Calculated properties

Calculations on a 2D slab of Janus SnSSe (space group No. 156) (1L) with PBE+D3 yield a calculated smallest direct gap of 1.447 eV.
With HSE06 hybrid DFT, we obtain for neutral Te on the Sb site (site 1 of 3) in a sheet of BiSb3Te6 (simulation box of 20 atoms) a calculated widest gap near the Fermi level of 0.348 eV and a calculated gap between filled and empty levels of 0.000 eV.
With HSE06@PBE, we obtain for Ga6P3Sb2As (space group P1) a calculated widest gap near the Fermi level of 1.136 eV and a calculated gap between filled and empty levels of 1.136 eV.
With PBE+D3, we obtain for ZnCl2 (space group I-42d) a volume of 25.1 Å³ per atom. In experiments on ZnCl2 (P21/c), the volume is 25.10 Å³/atom (diffraction).